DFT results

Al6As5Sb [P3m1], +1% biaxial strain in the (0001) plane
functional: GLLB-SC
calculated band gap: 1.47 eV

14H-SiC [P3m1]
functional: HSE06@PBE
calculated band gap: 2.75 eV
experiment: SiC (phase not stated): band gap 2.3 eV (298 K, one of two polymorphs)

ordered InAs0.75P0.25 [P-43m]
functional: DFT-PBEsol
calculated band gap: 0.00 eV

Ga1 In2 K1 [F-43m]
functional: WC
calculated band gap: 0.00 eV

Al1 La1 O3 [I4/mcm]
functional: PBE0@PBE
calculated band gap: 5.94 eV
experiment: Al1 La1 O3 (amorphous): band gap 5.6 eV

Al2 Ga1 P3 [C222]
functional: PBE0@PBE
calculated band gap: 2.91 eV

As2 B3 Sb1 [P3m1], ε_[0001] = -0.8%, uniaxial
functional: HSE06@PBE
calculated band gap: 1.32 eV

Al2 Ga1 Gd1 O6 [Cm], cell parameters taken from InGaAl2O6
functional: DFT-r2SCAN
calculated band gap: 3.48 eV

kieserite-type H2CoSeO5
functional: DFT-PBE
calculated band gap: 0.51 eV

TiNbS4 [Cmmm]
functional: DFT-r2SCAN
calculated band gap: 0.00 eV

S2 Se2 V1 Zr1 [P-3m1]
functional: PBE+D3(BJ)
calculated band gap: 0.00 eV

ordered Zr0.5Hf0.5O2 [P-4m2], -1% isotropic strain within the (001) plane
functional: GLLB-SC
calculated band gap: 7.56 eV

GeSi2 [C2/m], -3% uniaxial strain along [100]
functional: HSE06@PBE
calculated band gap: 0.68 eV

W3MoO12 [Pmm2], -2.4% biaxial strain in the (001) plane
functional: RPBE
calculated band gap: 0.42 eV

AgAlS2 [I-42d], on the lattice of AgAlSe2
functional: HSE06@PBE
calculated band gap: 2.54 eV
experiment: AgAlS2 (I-42d): band gap 3.19 eV (the energy of the direct band-edge exciton, at 300 K, by thermoreflectance spectroscopy, on a single crystal)

Hf2 Nb1 O8 Zr1 [Amm2], +4.5% shear deformation between [001] and [010]
functional: LDA (VWN)
calculated band gap: 0.00 eV

Ge2 I3 S2 Sb1 [Cmcm], external pressure of 0.5 GPa
functional: HSE06@PBE
calculated band gap: 1.35 eV

In1 Lu3 N4 [I4/mmm]
functional: HSE03
calculated band gap: 1.63 eV

brookite TiO2 [Pbca], +1.6% biaxial strain in the (010) plane, other dimensions held
functional: PBE0
calculated band gap: 4.59 eV
experiment: unstrained TiO2 (brookite, Pbca): band gap 3.0 eV

Ge2 Sb1 Sc1 Te5 [P3m1], -1% isotropic strain within the (0001) plane
functional: PBEsol0
calculated band gap: 1.27 eV

Ca3 O6 W1 [R-3], external pressure of 16 GPa
functional: PBE0@PBE
calculated band gap: 6.12 eV
experiment: Ca3 O6 W1 (P21/c) at ambient pressure: band gap 3.6 eV (powder, diffuse reflectance)

paraelectric LiNbO3 [R-3c]
functional: vdW-DF-cx
calculated band gap: 2.44 eV
experiment: LiNbO3 (trigonal, R3c): band gap 4.2 eV (single crystal)

Hf1 S4 Sn1 [P3m1]
functional: HSE06@PBE
calculated band gap: 2.05 eV

Sn3S4Se2 [Cm]
functional: DFT (LDA)
calculated band gap: 0.69 eV

Ga2Al3NP4 [Cm]
functional: DFT-PBEsol
calculated band gap: 1.03 eV

Ca1 O6 Ru2 Sr1 [I-42m]
functional: r2SCAN+rVV10
calculated band gap: 0.00 eV

antifluorite Be2C, ε_[111] = -0.75%, uniaxial
functional: DFT-PBEsol
calculated band gap: 1.04 eV

As1 Cu3 S4 [Pmn21], +0.8% isotropic strain within the (001) plane
functional: PBEsol+D3(BJ)
calculated band gap: 0.00 eV
experiment: unstrained As1 Cu3 S4 (Pmn21): band gap 1.24 eV

C5 Ge3 Si5 Sn3 [R3m], +1.5% isotropic strain within the (0001) plane
functional: DFT-PBE
calculated band gap: 0.00 eV

CdSnAs2 [R-3m]
functional: DFT-HSE06
calculated band gap: 0.00 eV
experiment: CdSnAs2 (chalcopyrite, I-42d): band gap 0.26 eV (298 K)

anatase-type ZrO2, +3% isotropic strain within the (001) plane
functional: HSE06@PBE
calculated band gap: 5.53 eV
experiment: unstrained ZrO2 (phase not stated): band gap 5.7 eV (approximate)

Ag3CuNi2Sn2 [Pm], +1% uniaxial strain along [001]
functional: DFT-PBEsol
calculated band gap: 0.00 eV